First-principles data

PBEsol gives BaCaGa (space group P4/nmm) an elastic constant C33 of 28.64 GPa, an elastic constant C44 of 8.41 GPa, a Hill-averaged Poisson ratio of 0.347, a longitudinal wave velocity of the polycrystalline aggregate of 2.831 km/s, a shear sound speed (polycrystalline) of 1.371 km/s and a θ_D from the mean sound velocity of 140.5 K. r2SCAN predicts that PdPtSi (space group P4/nmm) has an elastic constant C33 of 356.7 GPa, an elastic constant C44 of 38.23 GPa, a Hill-averaged Poisson ratio of 0.357, a longitudinal wave velocity of the polycrystalline aggregate of 4.681 km/s, a shear sound speed (polycrystalline) of 2.207 km/s and a θ_D from the mean sound velocity of 299.5 K. PBEsol predicts that Au₂AgZn₄ (space group R-3m) has an elastic constant C33 of 148.2 GPa, an elastic constant C44 of 15.29 GPa, a Hill-averaged Poisson ratio of 0.402, a longitudinal wave velocity of the polycrystalline aggregate of 3.586 km/s, a shear sound speed (polycrystalline) of 1.451 km/s and a θ_D from the mean sound velocity of 193.1 K. r2SCAN gives Ti₂CrIr (space group P4/mmm) an elastic constant C33 of 368.9 GPa, an elastic constant C44 of 87.19 GPa, a Hill-averaged Poisson ratio of 0.306, a longitudinal wave velocity of the polycrystalline aggregate of 5.841 km/s, a shear sound speed (polycrystalline) of 3.086 km/s and a θ_D from the mean sound velocity of 424.3 K. rev-vdW-DF2 gives Ca₂SCl₂ (space group R-3m) an elastic constant C33 of 26.98 GPa, an elastic constant C44 of 8.38 GPa and a Hill-averaged Poisson ratio of 0.255. PBEsol gives BaRhPt₂Ga₄ (space group R-3m) an elastic constant C33 of 109.8 GPa, an elastic constant C44 of 36.79 GPa, a Hill-averaged Poisson ratio of 0.329, a longitudinal wave velocity of the polycrystalline aggregate of 3.692 km/s, a shear sound speed (polycrystalline) of 1.862 km/s and a θ_D from the mean sound velocity of 234.1 K. PBEsol predicts that Ti₂V₂C₃N (space group R-3m) has an elastic constant C33 of 546.7 GPa, an elastic constant C44 of 233.1 GPa, a Hill-averaged Poisson ratio of 0.218, a longitudinal wave velocity of the polycrystalline aggregate of 10.23 km/s, a shear sound speed (polycrystalline) of 6.141 km/s and a θ_D from the mean sound velocity of 967.4 K. Experimentally, Ti2V2C3N (alloy, Fm-3m) has a Poisson's ratio of 0.2 (sound velocity). r2SCAN gives Sc₃Ru₂Ni (space group P4/mmm) an elastic constant C33 of 245.9 GPa, an elastic constant C44 of 49.47 GPa, a Hill-averaged Poisson ratio of 0.300, a longitudinal wave velocity of the polycrystalline aggregate of 5.708 km/s, a shear sound speed (polycrystalline) of 3.051 km/s and a θ_D from the mean sound velocity of 402.2 K. PBEsol gives La3Y2 (space group R-3m) an elastic constant C33 of 69.94 GPa, an elastic constant C44 of 16.72 GPa, a Hill-averaged Poisson ratio of 0.251, a longitudinal wave velocity of the polycrystalline aggregate of 3.134 km/s, a shear sound speed (polycrystalline) of 1.806 km/s and a θ_D from the mean sound velocity of 186.5 K. As measured, La0.60Y0.40 (alloy, dhcp, P63/mmc) has a Debye temperature of 175 K. PBEsol gives TaTi4C5 (space group I4/m) an elastic constant C33 of 599.4 GPa, an elastic constant C44 of 192.2 GPa, a Hill-averaged Poisson ratio of 0.205, a longitudinal wave velocity of the polycrystalline aggregate of 8.897 km/s, a shear sound speed (polycrystalline) of 5.417 km/s and a θ_D from the mean sound velocity of 823.5 K. rVV10 gives TaNb₃S₈ (space group R-3m) an elastic constant C33 of 54.95 GPa, an elastic constant C44 of 4.52 GPa, a highest Γ-point phonon frequency of the simulation cell of 370.8 cm^-1, a mixing enthalpy with respect to R-3m TaS₂ and R-3m NbS₂ of -2.212 meV/atom and a Hill-averaged Poisson ratio of 0.309. PBEsol predicts that BaGa4O7 (space group P63/m) has an elastic constant C33 of 259.8 GPa, an elastic constant C44 of 60.12 GPa, a Hill-averaged Poisson ratio of 0.300, a longitudinal wave velocity of the polycrystalline aggregate of 6.330 km/s, a shear sound speed (polycrystalline) of 3.386 km/s and a θ_D from the mean sound velocity of 482.1 K. PBEsol+D3 gives Ba₂MgS₂I₂ (space group I4/mmm) an elastic constant C33 of 74.03 GPa, an elastic constant C44 of 14.84 GPa, a Hill-averaged Poisson ratio of 0.275, a longitudinal wave velocity of the polycrystalline aggregate of 3.869 km/s, a shear sound speed (polycrystalline) of 2.157 km/s and a θ_D from the mean sound velocity of 230.0 K. PBEsol predicts that NbV4W5 (space group P4/mmm) has an elastic constant C33 of 403.4 GPa, an elastic constant C44 of 57.93 GPa, a Hill-averaged Poisson ratio of 0.372, a longitudinal wave velocity of the polycrystalline aggregate of 5.090 km/s, a shear sound speed (polycrystalline) of 2.300 km/s and a θ_D from the mean sound velocity of 315.7 K. PBEsol predicts that HfNb4N5 (space group I4/m) has an elastic constant C33 of 773.6 GPa, an elastic constant C44 of 92.31 GPa, a Hill-averaged Poisson ratio of 0.298, a longitudinal wave velocity of the polycrystalline aggregate of 7.267 km/s, a shear sound speed (polycrystalline) of 3.897 km/s and a θ_D from the mean sound velocity of 586.9 K. PBEsol predicts that Y₃PdAg₂ (space group P-3m1) has an elastic constant C33 of 131.9 GPa, an elastic constant C44 of 28.73 GPa, a Hill-averaged Poisson ratio of 0.338, a longitudinal wave velocity of the polycrystalline aggregate of 4.109 km/s, a shear sound speed (polycrystalline) of 2.033 km/s and a θ_D from the mean sound velocity of 241.7 K. PBEsol predicts that KAsSeO₆ (space group P312) has an elastic constant C33 of 63.62 GPa, an elastic constant C44 of 17.33 GPa, a Hill-averaged Poisson ratio of 0.273, a longitudinal wave velocity of the polycrystalline aggregate of 5.483 km/s, a shear sound speed (polycrystalline) of 3.064 km/s and a θ_D from the mean sound velocity of 424.3 K. PBEsol predicts that Mg2LaInSi (space group I4mm) has an elastic constant C33 of 83.11 GPa, an elastic constant C44 of 36.84 GPa, a Hill-averaged Poisson ratio of 0.281, a longitudinal wave velocity of the polycrystalline aggregate of 4.636 km/s, a shear sound speed (polycrystalline) of 2.557 km/s and a θ_D from the mean sound velocity of 296.8 K. PBEsol predicts that NbMoN (space group P4/nmm) has an elastic constant C33 of 552.1 GPa, an elastic constant C44 of 136.2 GPa, a Hill-averaged Poisson ratio of 0.265, a longitudinal wave velocity of the polycrystalline aggregate of 7.679 km/s, a shear sound speed (polycrystalline) of 4.345 km/s and a θ_D from the mean sound velocity of 625.4 K. PBEsol predicts that VW₃Cr₄ (space group P4/mmm) has an elastic constant C33 of 521.2 GPa, an elastic constant C44 of 96.71 GPa, a Hill-averaged Poisson ratio of 0.310, a longitudinal wave velocity of the polycrystalline aggregate of 5.927 km/s, a shear sound speed (polycrystalline) of 3.113 km/s and a θ_D from the mean sound velocity of 439.7 K. PBEsol predicts that Ti₅IrGa₂ (space group I4/mmm) has an elastic constant C33 of 185.1 GPa, an elastic constant C44 of 93.37 GPa, a Hill-averaged Poisson ratio of 0.304, a longitudinal wave velocity of the polycrystalline aggregate of 5.585 km/s, a shear sound speed (polycrystalline) of 2.962 km/s and a θ_D from the mean sound velocity of 398.5 K. PBEsol gives HfZr₃Pd₂ (space group P4mm) an elastic constant C33 of 165.3 GPa, an elastic constant C44 of 70.32 GPa, a Hill-averaged Poisson ratio of 0.326, a longitudinal wave velocity of the polycrystalline aggregate of 4.708 km/s, a shear sound speed (polycrystalline) of 2.394 km/s and a θ_D from the mean sound velocity of 298.1 K. PBEsol gives Ti₆CoCu (space group I4/mmm) an elastic constant C33 of 168.2 GPa, an elastic constant C44 of 79.67 GPa, a Hill-averaged Poisson ratio of 0.317, a longitudinal wave velocity of the polycrystalline aggregate of 6.125 km/s, a shear sound speed (polycrystalline) of 3.171 km/s and a θ_D from the mean sound velocity of 430.5 K. PBEsol gives NaZn₂GaO₄ (space group I-42m) an elastic constant C33 of 109.6 GPa, an elastic constant C44 of 62.60 GPa, a highest Γ-point phonon frequency of the simulation cell of 629.7 cm^-1, a Hill-averaged Poisson ratio of 0.362, a longitudinal wave velocity of the polycrystalline aggregate of 5.749 km/s and a shear sound speed (polycrystalline) of 2.674 km/s.